First-principles data

1. Li2SrTiO4 (I-42m): r2SCANh net magnetic moment μ 0.00 μB per atom
2. ZrMoAl (Cmcm, No. 63): r2SCAN meta-GGA theoretical density 6.62 g/cm3, energy relative to competing phases 24 meV per atom, N(EF) 0.70 per eV per atom
3. WReBeC₂ (R-3m, No. 166): r2SCAN meta-GGA theoretical density 13.99 g/cm3, energy relative to competing phases 65 meV per atom, cohesive energy per atom 7.05 eV/atom, N(EF) 0.19 per eV per atom
4. VO2 (Amm2): r2SCAN+U volume per atom 9.9 Å3/atom [experimental value: VO2 (P21/c): volume 9.79 Å³/atom (diffraction)]
5. Ta₂NbS₆ (P6₃/mcm, No. 193): r2SCAN+rVV10 site magnetic moment (max.) 0.50 μ_B, spontaneous magnetization 0.00 T, abs((N_↑ − N_↓)/(N_↑ + N_↓)) at EF 0.0 %, lowest energy among non-FM spin configurations, referenced to FM -7 meV per magnetic atom
6. rock-salt YSb (Fm-3m): DFT (PBE) formation energy per atom -1.18 eV/atom [experimental value: formation enthalpy -249.3 kJ/mol, or -1.292 eV/atom (powder, high-temperature direct synthesis calorimetry)]
7. KBeAlF6 (C2): r2SCAN+rVV10 formation energy per atom -3.58 eV/atom
8. B₁₁C₅₈N₁₁ (Pm, No. 6): r2SCAN+rVV10 calculated electronic band gap of an unsupported layer 0.23 eV
9. Rb2SiF6 (Fm-3m): r2SCAN meta-GGA formation energy per atom -3.42 eV/atom [experimental value: formation enthalpy -2838 kJ/mol, or -3.268 eV/atom (single crystal, 298 K)]
10. CuMgTeSe₃ (P2₁, No. 4): r2SCAN meta-GGA theoretical density 5.58 g/cm3, energy relative to competing phases 75 meV per atom, cohesive energy per atom 3.06 eV/atom, N(EF) 0.41 per eV per atom
11. Sr₅CaSn₃ (P3m1, No. 156): r2SCAN meta-GGA net magnetic moment μ 0.00 μB per atom
12. Sc₂In₃ (P4/m, No. 83): r2SCAN meta-GGA theoretical density 6.39 g/cm3, energy relative to competing phases 19 meV per atom, cohesive energy per atom 3.53 eV/atom, N(EF) 0.66 per eV per atom
13. LaBeB (P-6m2, No. 187): r2SCAN meta-GGA volume per atom 16.5 Å3/atom
14. WB (P-6m2): DFT (PBE) shear modulus μ 91 GPa, modulus of elasticity 246 GPa [experimental value: WB (β, orthorhombic Bf CrB-type, Cmcm): Young's modulus 608 GPa]
15. CaLaIr₃Al (P-6m2, No. 187): r2SCAN meta-GGA volume per atom 18.4 Å3/atom
16. RbNbO3 (Pm-3m): r2SCANh calculated direct band gap 3.13 eV, theoretical density 5.76 g/cm3, energy relative to competing phases 59 meV per atom
17. LiBaI3 (R-3c): r2SCAN+rVV10 formation energy per atom -1.74 eV/atom
18. Tl₂TiF₆ (P-3m1, No. 164): HSE06 hybrid DFT calculated direct band gap 5.23 eV
19. Co₃PdN (Pm-3m, No. 221): r2SCAN meta-GGA formation energy per atom -0.02 eV/atom
20. GaAsO₃ (Pnma, No. 62): HSE06 hybrid DFT calculated VBM–CBM gap 3.69 eV
21. LiAgCu₂Se₂ (P4/nmm, No. 129): DFT (PBEsol) volume per atom 16.2 Å3/atom
22. MgFe₂P₂ (I4/mmm, No. 139): r2SCAN meta-GGA volume per atom 12.8 Å3/atom
23. thallium oxychloride (Pmmn, No. 59): vdW-DF3-opt2 theoretical density 6.66 g/cm3, energy relative to competing phases 4 meV per atom
24. OsSBr₉ (R3, No. 146): r2SCAN+rVV10 theoretical density 4.21 g/cm3, cohesive energy per atom 2.37 eV/atom